Simulation summary

At the DFT (r2SCAN) level, Hf4Rh7Ga6 (Im-3m, #229) shows a density of 11.47 g/cm³, an energy above competing phases of 91 meV/atom, a cohesive energy of 5.53 eV/atom and a states at Fermi level of 0.81 per eV per atom.
According to r²SCAN+rVV10, BaMnSiTe4 (I-4, #82) has a largest atomic moment of 4.38 μB, a magnetisation of 0.00 T and a lead of parallel spins over the best other order of -13 meV per magnetic atom.
At the hybrid DFT (HSE06) level, BaAl2Te4 (P4/nbm, #125) shows a calculated band gap of 2.26 eV.
At the DFT (r2SCAN) level, brownmillerite Sr2MnGaO5 shows a volume of 13.3 Å³ per atom. In experiments on it, the volume is 13.32 Å³/atom (diffraction).